Crystal; Symmetry; Case; Method; Calculated band gap [eV]; lab value
Tl2SrTe2; R-3m; -; HSE06; 1.48; -
CaIn2Se4; R-3m; -; HSE06; 0.85; -
LiBS2; I-42d; -; HSE06; 3.33; -
ZnIn2SnP4; I-42m; start: r²SCAN; GW (G0W0 from r2SCAN); 1.53; -
lead zirconium oxide; Amm2; -; DD-RSH-CAM with spin-orbit coupling; 3.95; -
Lu8CrGe3O20; P1; -; HSE06; 4.07; -
Zn2VN3; Cmc21; -; HSE06; 2.47; Zn2VN3 (alloy, P63mc): band gap 2.15 eV (film, optical transmittance edge)
rubidium lead tribromide; Cmcm; -; r2SCAN+rVV10; 3.13; -
BaEuO2; R-3m; -; r²SCAN; 0.00; -
In7VSe20; P1; -; HSE06; 1.99; -
ZrCd8Sn3Ge4P16; I-4; -; r2SCANh; 1.75; -
Mg2MnNb2O8; C2/c; -; HSE06; 3.64; -
SrPbO2; P21/m; -; r2SCAN+rVV10; 2.52; -
Sr2Cr3As2O2; I4/mmm; -; HSE06; 0.00; -
ZnMnB4C16N16; P-3m1; -; HSE06; 4.57; -
CdAl2GeN4; I-42m; start: r²SCAN; GW (G0W0 from r2SCAN); 3.70; -
CdAu2GeTe2S2; C2; -; HSE06; 1.74; -
TlAgCd2Se4; I-42m; -; QSGW; 1.00; -
RuBe8Sn3Si4P16; I-4; -; HSE06; 1.32; -
BiCu8In7Se8S8; C2; -; r2SCANh; 1.02; -
SrIn2Te2Se2; Cccm; -; HSE06; 2.15; -
Ba2Y2O5; C2/m; start: r²SCAN; GW (G0W0 from r2SCAN); 4.84; -
CdBeS2; I-42d; -; HSE06; 3.53; -
bismuthyl nitrate; Aem2; -; HSE06; 4.30; -
carbon; Immm; -; HSE06; 1.36; C (diamond, Fd-3m): band gap 5.5 eV (300 K)
Be2PbGeP4; I-4; -; HSE06; 0.71; -
Zn16Ge15SiAs8P24; P1; -; r2SCANh; 1.85; -
Mg4Te3S; Pmm2; start: r²SCAN; GW (G0W0 from r2SCAN); 3.52; -
Sr23SnNb4O32; Cm; -; r²SCAN; 0.23; -
(H3O)4AgHfF12; P-1; -; r2SCAN+rVV10; 0.86; -
Cd2ZnSe2S; Cmc21; -; HSEsol; 1.92; -
AuIn31Sn16S16; P1; -; HSE06; 0.38; -